Computed values

crystal, space group, system, method, remark, result, observed
InGaAlSb₃, P6₃mc, -, PET-OMat-S (machine-learned potential), -, heat of formation -0.11 eV per atom, -
Ta3SeI7, P63mc, at 2 GPa, PET-OMAD-S+D3(BJ) (machine-learned potential), -, volume 26.5 Å³/atom, -
CuGeP2, I-42d, -, PET-OMat-S (machine-learned potential), -, lowest zone-center optical phonon frequency (negative if imaginary) 96.26 cm-1, -
Al7As4Sb3, R3m, +1% biaxial strain in the (0001) plane, GGA-PBE, -, volume 26.7 Å³/atom, -
CaMnN₂, P6₃/mmc, without spin polarization, LDA, -, density of states N(E) averaged over approximately E_F ± 0.4 eV 0.978 states/eV per atom, -
LaLi, Pm3̄m, -, GGA-PBEsol, -, compression modulus 22 GPa, -
ZrSiC₂, P3m1, "+3% strain along [11̄00], no Poisson relaxation", GGA-PBE, -, lowest zone-center optical phonon frequency (negative if imaginary) 42.78 cm-1, -
TlMnLaMoO₆, F4̄3m, -, PET-OMat-S (machine-learned potential), -, volume 13.5 Å³/atom, -
CoNb₂O₆, P4₂/mnm, -, LDA, -, maximum local spin moment 2.471 μB, -
ordered ZrS₁.₅Se₀.₅, -, "nanosheet, constrained to the Sn₂S₃Se lattice", r2SCAN+rVV10, -, electron effective mass m* 0.50 m_0, -
CsCl-type ScCu, -, -, GGA-PBE, -, density of states N(E) averaged over approximately E_F ± 0.2 eV 0.700 states/eV per atom; average v_F 4.811 10⁵ m/s; Voigt–Reuss–Hill shear modulus 40.29 GPa; aggregate Young's modulus Y (VRH) 105.0 GPa; elastic stiffness c11 129.5 GPa; elastic stiffness c12 68.63 GPa, -
Au₃CuSn₄, C2/m, +1% biaxial strain parallel to (001), SevenNet-0 (machine-learned potential), -, volume 22.8 Å³/atom, -
ordered Cd₀.₂Hg₀.₈S, Imm2, -, GGA-PBEsol, -, calculated band gap E_g 0.00 eV, -
Zn₂AsI, P3m1, -, LDA, doubtful: it includes the strain energy of another functional's geometry, heat of formation -0.25 eV per atom, -
NbW2Mo2, Fmmm, +2% biaxial strain in the (100) plane, GGA-PBEsol, -, maximum first-shell bond length around niobium 3.286 Å; strain perpendicular to the (100) plane -1.404 %, -
beta-pyrochlore CsOs₂O₆, -, -3% biaxial strain parallel to (001), GGA-PBEsol, -, volume 13.8 Å³/atom, -
Al₃As₂Sb, P2/m, -, GGA-PBEsol, -, calculated band gap E_g 0.00 eV, -
cubic perovskite CaTiO₃, -, pressurized to 8 GPa, MACE-MPA-0 (machine-learned potential), -, volume 11.3 Å³/atom, CaTiO3 (Pnma) at ambient pressure: volume = 11.18 Å³/atom (diffraction)
ordered Mg₀.₂₅Cd₀.₂₅Zn₀.₅S, P3m1, +0.75% biaxial strain parallel to (0001), GGA-PBEsol, -, electron effective mass m* 0.17 m_0, -
La₂PbSnO₆, R3̄, -, GGA-PBEsol, -, electron effective mass m* 0.96 m_0, -
Hf3GeSn2, P-6m2, -, GGA-PBE, -, heat of formation -0.17 eV per atom, -
TiPd₂Ag, Fm3̄m, -, GGA-PBEsol, -, volume 15.3 Å³/atom, -
In2AlNP2, P3m1, -, GGA-PBE, -, volume 21.1 Å³/atom, -
Ag₂S, P4₃2₁2, -, MACE-MPA-0 (machine-learned potential), -, volume 21.0 Å³/atom, Ag2S (P21/c): volume = 18.95 Å³/atom (diffraction)
BiSbSeTe₂, -, "nanosheet, biaxial in-plane strain ε = -1%", WC, -, EA 3.59 eV, -
ZrSi2C3, P3m1, -, GGA-PBE, -, ρ 4.088 g/cm3; average nearest-neighbor distance 1.959 Å; a 3.246 Å; unit-cell parameter c 16.33 Å; ⟨d⟩ from the Zr site to its 4 NNs 2.135 Å, -
half-Heusler IrMnSb, -, +2.25% biaxial strain parallel to (111), rSCAN, -, density of states N(E) averaged over approximately E_F ± 0.2 eV 0.505 states/eV per atom; average v_F 5.129 10⁵ m/s; spin polarization around the Fermi energy 20.60 %; maximum local spin moment 3.651 μB, -
Pb₂ZrSnO₆, Pmm2, -, GGA-PBE, doubtful, directional harmonic mean hole mass ⟨1/m_h*⟩⁻¹ 0.927 m_0, -
Li₂NF, P6̄m2, pressurized to 15 GPa, SevenNet-l3i5 (machine-learned potential), doubtful: it relaxed to a cell whose proportions differ from the given one's by over 8%, volume 8.1 Å³/atom, -
MnFeCoNi, Pmm2, "+1.6% strain along [100], no Poisson relaxation", MACE-MPA-0 (machine-learned potential), -, "elastic strain energy 1.909 meV/atom; uniaxial stress (+ tensile, − compressive) 3.259 GPa", -
rock-salt AgBr, Fm-3m, -0.5% biaxial strain in the (111) plane, PW91, -, lowest zone-center optical phonon frequency (negative if imaginary) 71.95 cm-1, -
Sc₃Mn₂Pd₄Pb₆, Immm, -, GGA-PBE, -, a 4.538 Å; cell parameter along the b axis 11.18 Å; unit-cell parameter c 13.10 Å, -